Calculated properties

PBEsol predicts that C11b Cr2Al (I4/mmm) has a V/N of 12.3 Å³ per atom.
PBE+D3(BJ) gives CaH2O2 (#164) (+4.5% biaxial strain parallel to (0001), zero out-of-plane strain) (remark: without LO-TO splitting) a highest Γ-point phonon frequency of 3712 cm^-1. As measured, unstrained CaH2O2 (brucite type, P-3m1) has a highest zone-centre phonon of 3645 cm⁻¹ (powder, infrared spectroscopy).
vdW-DF-cx predicts that gamma-MgH2 (#60) ((001) biaxial strain, ε = -1%) has a directional harmonic mean hole mass ⟨1/m_h*⟩⁻¹ of 1.335 m₀, an E_strained − E_unstrained of 0.608 meV/atom and an average of the two in-plane principal stresses (tension taken as positive) of -0.996 GPa.
SevenNet-0 (machine-learned potential) predicts that GeSnO4 (I41md) has a formation energy of -1.63 eV atom⁻¹.
r2SCAN gives Y2InGaO6 (#187) (ε_[11-20] = -1%, uniaxial) a V/N of 13.2 Å³ per atom.
WC gives Mn3Ru3AsP2 (P-6) (on the lattice of Mn3Ni3AsP2) a magnetic moment of 0.89 μB per atom.
PBEsol predicts that SnSi4C5 (R3m) has an average electron effective mass of 0.36 m₀.
PET-OMat-S (machine-learned potential) predicts that Ga2CS (#160) has a bulk elastic modulus of 81 GPa.